Computed values

Crystal; Symmetry; experiment; Method; Remark; Average volume per atom [Å³ per atom]
TiWMoHfO8; Pmmm; -; PET-OMat-S (machine-learned potential); doubtful: it relaxed to a cell whose proportions differ from the given one's by over 8%; 12
Ge4SOSeTe; Pm; -; rVV10; -; 24
scandium gallium oxide (ScGaO3); Pnma; -; MACE-MPA-0 (machine-learned potential); -; 10
sodium manganese phosphide (NaMnP); P4/nmm; -; SevenNet-0 (machine-learned potential); -; 17
CoFe intermetallic; Imma; CoFe (Pm-3m): volume = 11.66 Å³/atom (diffraction); DFT-PBEsol; -; 11
GeSiO4; C2221; -; DFT-PBE; -; 15
magnesium cadmium telluride (MgCdTe2); Cm; -; DFT-PBEsol; -; 34
sodium bismuth hafnium oxide (NaBiHf2O6); Amm2; -; SevenNet-l3i5 (machine-learned potential); -; 14